DFT results

Within DD-PBE0, SrZnC2O6 (R-3) is found to have a calculated smallest direct gap of 8.742 eV.

tetragonal scheelite BiVO4 (I41/a) was studied in DFT-r2SCAN, where its calculated smallest direct gap equals 2.493 eV.

RbKAg$_2$Se$_2$ (P-3m1) was studied in DFT-HSE06, where its calculated smallest direct gap equals 1.100 eV.

SrO2 (Cmcm) (+1% biaxial strain in the (001) plane) was studied in DD-RSH-CAM, where its calculated smallest direct gap equals 7.543 eV.

Within DFT-HSE06, Ruddlesden-Popper Ba2ZrO4 (I4/mmm) (+2% uniaxial strain along [100], other dimensions held) is found to have a calculated smallest direct gap of 4.696 eV.

Within HSE06+D3, N (elemental nitrogen) (P6$_3$/mmc) is found to have a calculated smallest direct gap of 9.333 eV and an energy relative to the Immm structure of 3.02 meV/atom. In experiments on N2 (Pa-3), the optical gap is 8.5 eV (film, 6 K, VUV absorption).

Within vdW-DF2, AcCuOTe (P4/nmm) is found to have a calculated smallest direct gap of 1.270 eV.

cubic boron monoarsenide (F-43m) ([110]–[001] shear strain: +2.25%) was studied in r²SCAN0, where its calculated smallest direct gap equals 4.538 eV. Experiment gives unstrained BAs (zinc blende, F-43m) a smallest direct gap of 4.12 eV (300 K, spectroscopic ellipsometry).